First-principles data

| Compound | Space group | System | Functional | Remark | Result | expt. |
|---|---|---|---|---|---|---|
| LiCrBr$_4$ | P2/m | - | r2SCAN+rVV10 | - | largest on-site spin moment 2.962 μB | - |
| La$_3$N$_2$S (11-20) surface | P-3m1 | 3.8 Å film | optB88-vdW | - | WF 2.42 eV | - |
| MnIr2Al3 | P4/mmm | (110) surface, 8.3 Å film | HSE12 | - | net magnetic moment μ 0.72 μB/atom | - |
| TiSn4S9Se | P1 | neutral S vacancy (site 6 of 9), 30-atom cell | HSE06+D3(BJ) | - | computed largest spacing between adjacent energy levels near the Fermi level 0.787 eV; computed occupied-unoccupied gap 0.787 eV | - |
| FeRhNi$_2$ | I4/mmm | neutral vacancy on the Rh sublattice, 36-atom cell, from the pure elements | DFT-PBEsol | - | formation enthalpy 1.64 eV | - |
| hexagonal perovskite Ba$_5$Nb$_4$O$_{15}$ | - | Mn substitutional on Nb (3-fold site), 1 in 4 | hybrid DFT (HSE06) | doubtful: the run may have ended in a false, metastable or unconverged electronic or spin state | computed largest spacing between adjacent energy levels near the Fermi level 3.281 eV; computed occupied-unoccupied gap 0.000 eV; largest on-site spin moment 2.191 μB | undoped Ba5Nb4O15 (layered perovskite, P-3m1): band gap 3.85 eV |
| InGa$_3$Al$_3$N$_7$ | Cm | - | BEEF-vdW | doubtful: it includes the strain energy of another functional's geometry | enthalpy of mixing ΔH$_{mix}$ from the Imm2 end members In$_4$Al$_3$N$_7$ and Ga$_4$Al$_3$N$_7$ 13.54 meV per atom | - |
| LaCoIrGe$_2$ | I-4m2 | - | r2SCAN+rVV10 | - | density of states N(E) averaged over approximately E$_F$ ± 0.4 eV 0.529 states/eV per atom | - |
| Nb$_8$Fe$_2$PdSb$_4$ | C2 | Mo substitutional on Nb, 1 in 16 | DFT-PBEsol | - | density of states N(E) averaged over approximately E$_F$ ± 0.4 eV 0.811 states/eV per atom | - |
| YNiAl$_4$Ge$_2$ | R-3m | - | DFT-PBEsol | - | minimum optical phonon frequency ω$_{min}$ at the Γ point (imaginary modes negative) 91.30 1/cm | - |
| CsNa$_2$F$_3$ | Immm | - | SOGGA | doubtful | directionally averaged hole effective mass (harmonic mean) 2.517 m0 | - |
| Pt$_2$Cu$_5$Ge (100) surface | Pbam | 13.1 Å film | hybrid DFT (HSE06) | - | computed electronic band gap 0.00 eV | - |
| Li$_4$SrAs$_2$ | R-3m | - | HISS | - | computed electronic band gap 1.75 eV | - |
| TiBr$_2$Cl | Ama2 | - | optPBE-vdW | - | density of states N(E) averaged over approximately E$_F$ ± 0.4 eV 1.102 states/eV per atom; largest on-site spin moment 0.143 μB | - |
| LaYO$_4$ | Cm | - | hybrid DFT (HSE06) | - | average volume per atom 14.1 Å³/atom | - |
| Au$_2$Pd$_3$Sn$_2$ (001) surface | C2/m | 19.6 Å film | DFT (r2SCAN) | - | mean NN distance 2.741 angstrom; film thickness t from the outermost nuclear positions 18.13 angstrom; closest atom–atom distance 2.697 angstrom | - |
| chalcopyrite zinc tin phosphide | I-42d | Mg substitutional on Sn, 1 in 10 | hybrid DFT (HSE06) | doubtful: it includes the strain energy of another functional's geometry | substitution energy 1.41 eV | - |
| Zr$_5$Ru (100) surface | C2/m | 10.2 Å film | PET-OMat-S (machine-learned potential) | - | surface energy 1.38 J/m² | - |
| LaBiAl$_2$O$_6$ | R32 | Sn substitutional on Bi, 1 in 4 | PET-OMat-S (machine-learned potential) | - | substitution energy 0.55 eV | - |
| FeNi$_2$ | I4/mmm | - | EAM (force field) | - | G$_H$ 140.1 GPa; E$_{Hill}$ 359.7 GPa; elastic stiffness coefficient c$_{11}$ 447.4 GPa; elastic stiffness coefficient c$_{12}$ 106.0 GPa; elastic stiffness coefficient c$_{13}$ 257.3 GPa; elastic stiffness coefficient c$_{33}$ 393.6 GPa | - |
| SnH2F2 | P21 | sheet, 2 layers | r2SCAN-L | - | directionally averaged hole effective mass (harmonic mean) 2.345 m0 | - |
| Zr4IrPt7Ag4 | C2/m | close pair | DFT-PBEsol | - | density of states N(E) averaged over approximately E$_F$ ± 0.4 eV 0.377 states/eV per atom | - |
| ZnInGaSe$_3$Te | P1 | neutral Ga-on-Te antisite defect, 35-atom cell, from the pure elements | DFT-PBEsol | - | formation enthalpy 2.12 eV | - |
| t-lanthanum vanadate | - | H substitutional on O, 12.5% H | DD-r2SCANH | - | computed largest spacing between adjacent energy levels near the Fermi level 4.046 eV; computed occupied-unoccupied gap 4.046 eV; net spin magnetisation per cell 1 μB; largest on-site spin moment 0.771 μB | LaVO4 (P21/c): optical gap 3.4 eV (roughly, from a Tauc plot that assumes an indirect gap, at room temperature, by diffuse reflectance, on a polycrystal) |
| Au9CuAg2 | Cmmm | - | DFT (r2SCAN) | - | longitudinal wave velocity of the polycrystalline aggregate 3.214 km/s; shear sound speed (polycrystalline) 1.144 km/s; Debye temperature from elastic constants 150.4 K | - |
| TiOs2Si | Fm-3m | - | hybrid DFT (HSE06) | - | computed electronic band gap 0.73 eV | - |
| NiV2S4 | C2/m | (010) surface, 7.9 Å film | DFT (r2SCAN) | - | density of states N(E) averaged over approximately E$_F$ ± 0.2 eV 0.679 states/eV per atom | - |
| VMo3Ge5Si3 | Pm | Al substituting for Ge (site 1 of 5), 1 in 10 | rev-vdW-DF2 | doubtful: it includes the strain energy of another functional's geometry | substitution energy 0.01 eV | - |
| RbNaCuAs | P2$_1$/m | neutral Cu-on-As antisite defect, 32-atom cell, from the pure elements | DFT-PBEsol | - | formation enthalpy 3.42 eV | - |
| CaPtSi | P213 | Sn substituting for Si, 1 in 16 | MACE-MPA-0 (machine-learned potential) | - | substitution energy 0.94 eV | - |
| cobalt pyrophosphate (010) surface | P2$_1$/c | 4.8 Å film | MACE-MPA-0 (machine-learned potential) | not the ground state | surface energy 0.47 J/m² | - |
| Sc$_3$RhAu$_2$ | P4/mmm | neutral vacancy on the Rh sublattice, 24-atom cell | hybrid DFT (HSE06) | - | density of states N(E) averaged over approximately E$_F$ ± 0.4 eV 0.533 states/eV per atom | - |